Calculations on ErSi (Cmcm) with rVV10 yield a volume of 21 Å³/atom. In experiments on it, the volume is 20.49 Å³/atom (diffraction).